Computed values

Crystal	Space group	Case	Method	Remark	Result	experimental value
InGa3Al2N6	Cm, no. 8	-2% [100] uniaxial strain	MACE-MPA-0 (machine-learned potential)	-	energy relative to the unstrained cell 3.821 meV/atom; uniaxial stress, positive in tension -5.077 GPa	-
gallium(II) telluride	-	2D form	r2SCAN+rVV10	-	ionization energy 5.56 eV	-
YNiPdAl3	P63/mmc, no. 194	-	LAK	-	density of states within about 0.4 eV of the Fermi level 0.431 states/eV per atom	-
PtHgPb	Imma, no. 74	-	PET-OMAD-S (machine-learned potential)	-	formation energy -0.07 eV per atom	-
GaAl4As5	R3m, no. 160	-	PET-OMat-S (machine-learned potential)	-	bulk modulus 65 GPa	-
GeBi2Te4	-	2D form, uniaxial strain ε_xx = +1%, x ∥ shortest lattice vector	SCAN	-	electron effective mass 0.09 electron masses	-
Al3InP4	P-43m, no. 215	-	GW (G₀W₀@PBEsol)	-	calculated band gap 2.26 eV	-
VSnS4	P3m1, no. 156	(0001) plane strained biaxially by +1%	LDA	-	calculated band gap 0.00 eV	-
CoNi3Al4	P4/mmm, no. 123	(001) plane strained biaxially by -1.5%	PBEsol	-	density of states within about 0.2 eV of the Fermi level 0.602 states/eV per atom; energy relative to the unstrained cell 2.602 meV/atom; mean in-plane stress, positive in tension -2.151 GPa	-
GeIn	Pm-3m	-	r2SCAN	-	density of states within about 0.2 eV of the Fermi level 0.484 states/eV per atom; mean Fermi velocity 12.74 10⁵ m/s	-
BaMnSb2	I4/mmm	+0.75% uniaxial strain along [110]	PBE	-	volume 30.8 Å³ per atom	unstrained BaMnSb2 (I4/mmm): volume = 31.22 Å³/atom (diffraction)
rock-salt VN	Fm-3m	-	r2SCAN	-	volume 8.7 Å³ per atom	volume = 8.82 Å³/atom (293 K, diffraction)
ZrTi2S6	P-3m1, no. 164	cell parameters taken from ZrSn2S6	PBE+rVV10L	doubtful	electron effective mass 0.42 electron masses	-
AsSbSTe2	R3m, no. 160	-	HSE06@PBE	doubtful: the step to a band edge, which was taken from another method's bands, may not hold here	calculated smallest direct gap 0.390 eV	-
Mg3Zn3S5Te	P3m1	-	r2SCAN	-	calculated band gap 0.99 eV	-
NaI	Fm-3m	-4.5% uniaxial strain along [111], other dimensions held	r2SCAN	doubtful: differences from other cells or methods may come from unequal k-meshes, smearings or other settings	lowest optical phonon at the zone centre (negative if imaginary) 126.1 cm⁻¹	-